First-principles data

With PW91, we obtain for NiAs-type nickel(II) telluride [P63/mmc] ((0001) plane strained biaxially by -0.5%) an average volume per atom of 18.8 Å³/atom. Experimentally, unstrained NiTe (P63/mmc) has a volume of 18.15 Å³/atom (diffraction).
Calculations on the gallium indium arsenide Ga7InAs8 [Pm] with MACE-MPA-0 (machine-learned potential) yield an average volume per atom of 24.5 Å³/atom.
With GGA-PBE, we obtain for a sheet of GaTe (on the lattice of GaSe) a conduction band minimum below the vacuum level of 3.69 eV.
With HSE06 hybrid DFT, we obtain for BST50 (BaSrTi2O6) [Amm2] ((010) plane strained biaxially by +1%) a computed direct gap Eg,dir of 3.844 eV. As measured, BaSrTi2O6 (alloy, Pm-3m) has a smallest direct gap of 3.96 eV (film, optical transmittance).
With Stillinger-Weber (force field), we obtain for the cadmium mercury telluride Cd2HgTe3 [P3m1] a Hill-averaged shear modulus GH of 17.98 GPa, a Hill-averaged Young's modulus of 47.27 GPa, an elastic modulus C11 of 68.71 GPa, an elastic modulus C12 of 30.67 GPa, an elastic modulus C13 of 28.24 GPa and an elastic modulus C33 of 71.01 GPa.
Calculations on antimony selenide (Sb2Se3) [C2/m] with PET-OMAD-S+D3(BJ) (machine-learned potential) yield an average volume per atom of 24.3 Å³/atom. In experiments on Sb2Se3 (Pnma), the volume is 27.09 Å³/atom (diffraction).
With GGA-PBE, we obtain for the Ru-Al compound RuAl2 [I4/mmm] (under 5 GPa pressure) a lowest optical-branch frequency at the BZ center (negative for an imaginary mode) of 264.0 cm-1.
Calculations on Mg4SnSiO8 [F-43m] with RPBE yield a computed band-gap energy of 3.10 eV.
Calculations on HfO2 [P42/nmc] (+4.5% biaxial strain in the (001) plane) with GGA-PBEsol yield an average in-plane stress (σxx + σyy)/2 (tensile > 0) of 23.82 GPa.
With r2SCAN+rVV10, we obtain for ScSbSe2Te [R3m] (+1.5% uniaxial strain along [1-100]) a hole eff. mass (directional harmonic avg.) of 0.286 m₀, an elastic strain energy of 1.288 meV per atom and a uniaxial normal stress (compression negative) of 1.025 GPa.
With DFT-LDA, we obtain for Al4P3As [I-42m] ((001) plane strained biaxially by +1%, remaining dimensions unchanged) (remark: doubtful) an electron effective mass of 0.31 m₀.
Calculations on the hafnium titanium vanadium silicide HfTi2VSi4 [Pmmm] with PET-OMat-S (machine-learned potential) (remark: without LO-TO splitting) yield a top zone-centre optical mode of 394 cm-1.
Calculations on the zinc mercury sulfide Zn5HgS6 [P3m1] with DFT-LDA yield a formation energy of -0.79 eV/atom.
Calculations on ScAgCoF6 [P321] with PBE+U yield a lattice constant a of 9.390 angstrom and a length of lattice vector c of 4.995 angstrom.
With MACE-MPA-0 (machine-learned potential), we obtain for the Co-Cu compound Co3Cu2 [C2/m] an average volume per atom of 11.4 Å³/atom.
With GGA-PBE, we obtain for InCu3O2 [P2] (+1.2% biaxial strain in the (001) plane) an elastic strain energy of 0.232 meV per atom and an average in-plane stress (σxx + σyy)/2 (tensile > 0) of 0.318 GPa.
With r2SCAN+rVV10+SOC, we obtain for Mo6BC3 [Amm2] a formation energy of 0.09 eV/atom.
With GGA-PBEsol, we obtain for the hafnium titanium vanadium oxide Hf2TiVO8 [P2] (under uniaxial strain of +2.4% in the [010] direction, other dimensions fixed) a largest atomic spin magnetic moment of 0.943 μ_B, an elastic strain energy of 6.169 meV per atom and a uniaxial normal stress (compression negative) of 6.871 GPa.
With PBE+D3(BJ), we obtain for MoW3S6Se2 [Cm] (uniaxial strain ε = -1.6% along [001]) an average volume per atom of 17.8 Å³/atom.
With r2SCAN meta-GGA, we obtain for GaB2As3 [Imm2] (remark: doubtful) an electron effective mass of 0.28 m₀.
Calculations on Ge3Si3N8 [P-6] ((0001) plane strained biaxially by +1%) with MS2 (remark: doubtful) yield a hole eff. mass (directional harmonic avg.) of 3.045 m₀.
With GGA-PBE, we obtain for the lead bismuth tin oxide PbBi2SnO6 [P4/mmm] (under 1.5 GPa pressure) a mean density of states in a window of roughly ±0.2 eV centred on EF of 0.153 states/eV per atom.
With PBE+D3(BJ), we obtain for the hafnium zirconium selenide Hf3Zr2Se10 [P-3m1] a bulk modulus of 37 GPa.
Calculations on rutile germanium dioxide (uniaxial strain ε = -0.8% along [100]) with GGA-PBEsol yield a static dielectric constant ε0 of 13.8. Experimentally, unstrained GeO2 (P42/mnm) has a static permittivity of 14.5 (single crystal, in the basal plane, infrared reflectance).
Calculations on the barium titanium oxide BaTi3O6 [P4/mmm] with GGA-PBEsol yield a mean density of states in a window of roughly ±0.2 eV centred on EF of 0.515 states/eV per atom, a spin polarization ratio near the Fermi energy of 69.69 % and a largest atomic spin magnetic moment of 1.022 μ_B.
Calculations on the niobium molybdenum sulfide Nb3MoS8 [Cm] ((100) plane strained biaxially by -2.4%) with PBE+D3(BJ) yield an average volume per atom of 17.3 Å³/atom.
Calculations on MoCrC2S2 [P2/m] with DFT-LDA yield a mean density of states in a window of roughly ±0.2 eV centred on EF of 0.499 states/eV per atom.
With GGA-PBE, we obtain for Al2AsBi [P3m1] (remark: doubtful) an elastic modulus C44 of 22.44 GPa, a Voigt-Reuss-Hill Poisson ratio ν_VRH of 0.283, a polycrystalline longitudinal sound velocity of 4.079 km/s, a vt (polycrystal) of 2.243 km/s and a Debye temperature ΘD from the average sound velocity of 244.9 K.
With DFT-LDA, we obtain for water (H2O) [P42nm] a computed band-gap energy of 5.83 eV. In the lab, H2O (ice, P63/mmc) shows an optical gap of 7.4 eV (ultraviolet absorption edge).
With MS2, we obtain for the Li-Ag compound LiAg3 [P63/mmc] ((0001) plane strained biaxially by +3%, remaining dimensions unchanged) a DOS at the Fermi level of 0.312 states/eV per atom.
Calculations on Si4GeC3 [Cm] (-0.75% uniaxial strain along [010]) with GGA-PBE yield a longest Si–X distance (X = first-shell neighbor) of 2.120 angstrom and a mean ε_trans of 0.113 %.
With SevenNet-l3i5 (machine-learned potential), we obtain for the titanium nickel silicide Ti7NiSi8 [Pm] ((001) plane strained biaxially by -1.2%) an average volume per atom of 14.4 Å³/atom.